Calculated properties

## NaLiSeS in No. 156
DFT (PBE) results
remark: doubtful: the cell and its end members may not have kept one structure
formation energy referenced to the P3m1 phases of NaLiS$_{2}$ and NaLiSe$_{2}$: 11.81 meV atom⁻¹

## TiSiO$_{4}$ in No. 26
DFT (LDA) results
computed bandgap: 3.54 eV

## Li$_{2}$MnNiO$_{4}$ in No. 119
DFT (PBE) results
unit-cell parameter a: 4.056 Å
cell length c: 8.310 Å

## MoC, (10-10) film, around 8 Å in thickness
DFT (PBE) results
work function Φ: 4.76 eV

## RuCoNi in No. 156, (11$\bar{2}$0) surface plane, d$_{slab}$ = 6.5 Å
DFT (PBEsol) results
net spin moment: 0.78 Bohr magnetons per atom

## Zr$_{4}$S$_{6}$TeSe, sheet
GFN1-xTB (tight binding) results
remark: doubtful
electron band mass: 1.33 mₑ

## TaNbN$_{2}$ in No. 174, phosphorus-on-nitrogen substitution (next to 2 Nb and 3 Ta), 1 in every 18 substituted
DFT (PBEsol) results
substitutional energy: 3.95 eV

## alpha-NiS in P63/mmc, Cu substituting for Ni, 5.56% Cu
DFT (PBEsol) results
average DOS within approximately ±0.4 eV of the Fermi level: 0.698 states/eV per atom

## ScIn$_{2}$Ga$_{3}$Al$_{6}$P$_{12}$ in No. 1
GFN1-xTB (tight binding) results
VRH shear modulus G: 30.04 GPa
Hill-averaged Young's modulus: 79.11 GPa
highest Gamma-point phonon wavenumber of the calculated cell: 426.2 cm-1
formation energy referenced to the Pm phases of InGaAl$_{2}$P$_{4}$ and ScGaAl$_{2}$P$_{4}$: -69.99 meV atom⁻¹

## wurtzite AlN
PBE0@PBE results
computed largest E$_{g}$ near the Fermi energy: 6.023 eV
computed HOMO-LUMO energy gap ΔE$_{HL}$: 6.023 eV
experiment: band gap 6.2 eV (2H, 300 K)

## ScGe2SbTe5 in P3m1, neutral Sb-on-Ge antisite (site 2 of 2), 36-atom cell, from the pure elements
rev-vdW-DF2 results
remark: doubtful
formation energy: 0.71 eV

## Bi$_{4}$Sb$_{2}$Se$_{9}$, sheet
hybrid DFT (HSE06) results
remark: doubtful: it includes the strain energy of another functional's geometry
mixing energy relative to isostructural Sb$_{2}$Se$_{3}$ and Bi$_{2}$Se$_{3}$ sheets: -4.379 meV atom⁻¹

## Hf$_{2}$ZrSnO$_{8}$ in No. 121
DFT (PBE) results
atomic volume: 11.5 Å^3/atom

## BaSrTiO$_{4}$ in No. 107
SevenNet-l3i5 (machine-learned potential) results
E$_{form}$: -3.00 eV atom⁻¹
experiment: BaSrTiO4 (phase not stated): formation enthalpy -2276.1 kJ/mol

## Zn5SeTe4 in I-4, (100) surface, 18.9 Å film
DFT (PBEsol) results
E$_{surf}$: 0.63 J m-2

## Pd$_{2}$Se$_{3}$S in No. 7
rev-vdW-DF2 results
remark: doubtful
average DOS within approximately ±0.4 eV of the Fermi level: 0.227 states/eV per atom

## MgTiO$_{3}$ in No. 12
DFT (PBEsol) results
atomic volume: 10.4 Å^3/atom
experiment: MgTiO3 (R-3): volume 10.26 Å³/atom (diffraction)

## Ta$_{3}$Ge$_{2}$Si$_{4}$ in No. 5, neutral silicon vacancy (next to 5 Si and 5 Ta), 27-site supercell, all Δμ = 0 relative to the elemental phases
DFT (PBE) results
formation energy: 2.09 eV

## Mg$_{5}$Au in No. 155, (10$\bar{1}$0) surface plane, d$_{slab}$ = 6.2 Å
DFT (PBE) results
work function Φ: 3.49 eV

## CSi$_{3}$ in No. 156, (11$\bar{2}$0) surface plane, d$_{slab}$ = 10.1 Å
WC results
remark: doubtful: it includes the strain energy of another functional's geometry
E$_{surf}$: 0.61 J m-2

## MoGeSi in No. 31
DFT (r2SCAN) results
average DOS within approximately ±0.4 eV of the Fermi level: 0.111 states/eV per atom

## Na3Cl2I in P-3m1, (10-10) surface, 11.0 Å film
DFT (PBEsol) results
ionization potential: 5.74 eV

## Hf$_{3}$Zr$_{2}$N$_{5}$ in No. 71, (010) surface plane, d$_{slab}$ = 6.8 Å
DFT (LDA) results
work function Φ: 2.36 eV

## Bi$_{2}$O$_{2}$Se in No. 139, (101) surface plane, d$_{slab}$ = 3.7 Å
DFT (PBE) results
electron affinity: 3.15 eV

## Zn5S4Te in Cm
DFT (PBEsol) results
unit-cell parameter a: 6.738 Å
lattice constant b: 3.890 Å
cell length c: 16.07 Å

## TaNbCN in No. 156, neutral carbon-on-nitrogen antisite defect (next to 3 Nb and 3 Ta), supercell of 32 atoms
DFT (PBEsol) results
average outward relaxation of the first-neighbor shell around the defect: -0.022 Å
maximum atomic displacement in the host lattice: 0.042 Å

## AuGaTe$_{2}$ in No. 160, (11$\bar{2}$0) surface plane, d$_{slab}$ = 9.1 Å
DFT (PBE) results
E$_{surf}$: 0.09 J m-2

## Cu$_{2}$S in No. 63
DFT (r2SCAN) results
unit-cell parameter a: 3.917 Å
lattice constant b: 6.949 Å
cell length c: 7.149 Å

## CaCd$_{3}$ in No. 221
PET-OMat-S (machine-learned potential) results
atomic volume: 25.7 Å^3/atom

## YRe$_{2}$SiC in No. 63
DFT (PBE) results
unit-cell parameter a: 3.953 Å
lattice constant b: 10.90 Å
cell length c: 7.273 Å
D$_{calc}$: 10.63 g/cc
average nearest-neighbor distance: 2.207 Å
average nearest-neighbor distance around Si (CN = 6): 2.490 Å

## Cs2SnBr3Cl3 in Fmm2
PET-OMat-S (machine-learned potential) results
atomic volume: 37.3 Å^3/atom

## alpha-Li$_{2}$O, (111) surface plane, d$_{slab}$ = 13.2 Å
MS2 results
remark: doubtful: it includes the strain energy of another functional's geometry
E$_{surf}$: 0.62 J m-2